At the HSE06 hybrid DFT level, zincblende beryllia (-1.5% biaxial strain in the (001) plane) shows a calculated minimum vertical band gap of 9.634 eV. In the lab, unstrained BeO (wurtzite, P63mc) shows a band gap of 10.6 eV. According to r2SCAN meta-GGA, Y2CF2 [P-3m1] has a lattice parameter a of 3.664 Å, a c-axis lattice parameter of 6.322 Å, a mass density of 5.146 g cm⁻³ and a mean distance to the closest neighbouring atom of 2.408 Å. In the lab, it shows a = 3.665, c = 6.297 Å (300 K, powder XRD). According to TASK, TiGeO4 [I-4m2, tetragonal] (-2% biaxial strain in the (001) plane) has a calculated VBM–CBM gap of 3.4 eV. At the PET-MAD-S 1.6 (machine-learned potential) level, Hg3CdSe2Te2 [R3m, rhombohedral] (on the lattice of Hg3ZnSe2Te2) shows a lowest ω_opt(Γ) (< 0 if imaginary) of 13.68 cm-1.